C10H10Cl2HgN6O2 (space group #2), at 6 GPa; r2SCAN+D3(BJ); cell volume per atom: 9 Å³/atom [experiment: C10H10Cl2HgN6O2 (P-1) at ambient pressure: volume 11.54 Å³/atom (298 K, diffraction)]
TlBi2 (space group #191); r2SCAN; lattice constant a: 5.694 Å; unit-cell edge length c: 3.442 Å; mass per unit volume: 10.69 g/cm³; mean nearest-neighbor separation: 3.339 Å [experiment: a = 5.68, c = 3.37 Å (hexagonal AlB2-type, powder XRD)]
Zr6Ge2N (space group #162), (11-20) in-plane biaxial strain of +1%; MS-B86bl; electronic density of states near the Fermi level (within about 0.2 eV): 0.788 states/eV per atom
ordered Zr0.5Hf0.5PdSi2 (space group #6); WC (remark: doubtful: it includes the strain energy of another functional's geometry); E_f: -0.5 eV/atom
ordered MnClBr0.5I0.5 (space group #8), 120° spiral spin structure; optB86b-vdW+U; total magnetic moment per atom: 0.0 μ_B/atom
ordered Cs0.5Na0.5IO3 (space group #6); r2SCAN; E_f: -1.0 eV/atom
HfSSe (space group #186); r2SCAN+rVV10; effective mass of electrons: 0.57 m0
Co2NiAg3 (space group P3m1), -1% biaxial strain in the (0001) plane; r2SCAN; electronic density of states near the Fermi level (within about 0.2 eV): 0.749 states/eV per atom; spin polarization near the Fermi level: -63.98 %; max. atomic spin moment m_s: 2.014 μ_B
MoNi9As2 (space group #123); r2SCAN; cell volume per atom: 11 Å³/atom
In2GaBP4 (space group I-42m); r2SCAN; Debye temperature Θ_D from the average sound velocity: 414.7 K
Li4Sr4Bi3Sb (space group #107), uniaxial ε_[100] = +1.5%, ε_⊥ = 0; r2SCAN (remark: doubtful); effective mass of electrons: 0.53 m0
TiFe4In (space group #216), +2.4% biaxial strain in (111), no Poisson relaxation; r2SCAN (remark: doubtful); total magnetic moment per atom: 1.4 μ_B/atom
Sr2Rh2Pd (space group #71); PET-OMat-S (machine-learned potential); E_f: -0.3 eV/atom
CaCo2Ge2 (space group I4/mmm); PBEsol+DMFT; max. long-lived d moment (PM state): 0.112 μ_B; maximum short-time (τ = 0) d-shell moment: 1.387 μ_B; quasiparticle mass enhancement: 1.282
C6H14O5 (space group #5), at 1.5 GPa; DD-r2SCANH; calculated smallest valence-to-conduction band gap at the same k-point: 10.22 eV
WMn2Zn (space group #123); HSE12 (remark: doubtful); compression modulus: 102 GPa
Sn2ZrSSe5 (space group #156); rev-vdW-DF2; calculated VBM–CBM gap: 0.4 eV
MgPd4Zn2Ga (space group #65), at 16 GPa; PBEsol; calculated VBM–CBM gap: 0.0 eV
MgY2Ag (space group P4/mmm); rSCAN; calculated VBM–CBM gap: 0.0 eV
Lu4FeZn3 (space group #123); PBEsol; E_f: -0.2 eV/atom
Ta3AgAu (space group #42), Fmm2 ordering; PET-OMAD-S (machine-learned potential); cell volume per atom: 17 Å³/atom
Fe4IrCuGe2 (space group #115); PBEsol+DMFT; max. long-lived d moment (PM state): 1.914 μ_B; maximum short-time (τ = 0) d-shell moment: 2.376 μ_B; quasiparticle mass enhancement: 3.675
LaFeCo (space group #74), constrained to the ScFeCo lattice; PBEsol+DMFT; calculated VBM–CBM gap: 0.0 eV
Ba3SrFe2Se9 (space group #156), at 3 GPa; r2SCAN (remark: not the ground state); cell volume per atom: 28 Å³/atom